PBEsol predicts that ordered In$_{0.5}$Ga$_{0.5}$AlSe$_3$ (Cm) (remark: doubtful: it includes the strain energy of another functional's geometry) has a formation energy of -0.61 eV per atom.
PBEsol gives AuCo3In4 (P3m1) a formation energy of 0.27 eV per atom.
LDA predicts that gallium antimonide (GaSb) (P4/mmm) (remark: doubtful: it includes the strain energy of another functional's geometry) has a formation energy of 0.12 eV per atom. In the lab, GaSb (F-43m) shows a formation enthalpy of -41.9 kJ/mol.
PBE predicts that Mg$_6$S$_3$SeTe$_2$ (P3m1) has a formation energy of -1.16 eV per atom.
MACE-MPA-0 (machine-learned potential) gives Al$_3$Ir$_2$Ti (P$\bar{3}$m1) a formation energy of -0.49 eV per atom.
MACE-MPA-0 (machine-learned potential) gives HgSnZn$_2$ (F$\bar{4}$3m) a formation energy of 0.19 eV per atom.
PBEsol gives Al$_2$BInP$_4$ (P3m1) a formation energy of -0.18 eV per atom.
SevenNet-l3i5 (machine-learned potential) predicts that bismuth tantalate (BiTaO$_4$) (Pmn2$_1$) has a formation energy of -2.05 eV per atom.
optB88-vdW gives Sn2SeCTe5 (P3m1) a formation energy of 0.37 eV per atom.
LDA predicts that CdMnS$_3$Zn (Imm2) (remark: not the ground state) has a formation energy of -0.59 eV per atom.
PBE predicts that ordered CaMnSi$_{0.5}$Ge$_{1.5}$ (Immm) has a formation energy of -0.28 eV per atom.
PBEsol predicts that Hf2MnCo (I4mm) has a formation energy of -0.34 eV per atom.